formula	space group	system	theory	remark	result	experiment
c-boron nitride (110) surface	-	5.1 Å film	PBE0@PBE	-	theoretical minimum direct energy gap 5.690 eV	BN (hexagonal (layered), P63/mmc): smallest direct gap = 6.42 eV (film, 300 K, photocurrent excitation spectroscopy)
GeSi9	#160	-	GFN1-xTB (tight binding)	-	K_0 83 GPa	-
YLuAl2O6	R3	-	PBEsol	doubtful	orientationally averaged effective hole mass (harmonic average) 1.739 m0	-
alpha-Sn	Fd-3m	(110) surface, 18.8 Å film, hydrogen-capped	r2SCAN	doubtful	density of electronic states g(E) within roughly 0.2 eV on either side of the Fermi level 0.012 states/eV per atom	-
NiFe4 (100) surface	#12	5.7 Å film	PBEsol	-	density of electronic states g(E) within roughly 0.2 eV on either side of the Fermi level 1.067 states/eV per atom; spin polarisation in the vicinity of the Fermi level -60.60 %; maximum site-projected spin moment 2.777 μB	-
willemite-II silicon nitride	-	-	r2SCANh	-	theoretical largest spacing between adjacent energy levels near the Fermi level 5.506 eV; theoretical E_LUMO − E_HOMO 5.506 eV	Si3N4 (amorphous): band gap = 5.0 eV (approximate value)
GaInNAs	#156	-	revPBE	doubtful	average Fermi velocity 3.336 10⁵ m/s	-
Na6AsPS8	#81	neutral As_S (next to 1 P), 32-atom cell	PBEsol+D3(BJ)	-	M_tot per cell 1 μB; maximum site-projected spin moment 0.586 μB	-